First-principles data

formula & symmetry & functional & result & measured \\
\hline
CuLaSb2 & P4/nmm, #129 & r2SCAN & energy of formation -0.83 eV/atom & - \\
La4Ti3O12 & R-3 & r2SCAN & volume 12.3 Å³/atom & volume = 12.33 Å³/atom (diffraction) \\